Q: What does PBEsol give for orthorhombic platinum monosilicide in Pnma, No. 62?
A: The volume per atom is 14.9 A^3/atom.
Measurements on it find a volume of 14.95 Å³/atom (diffraction).

Q: What does PW91+U give for a (111) film of Li2Te (about 11 Å thick)?
A: The electron affinity χ is 1.76 eV.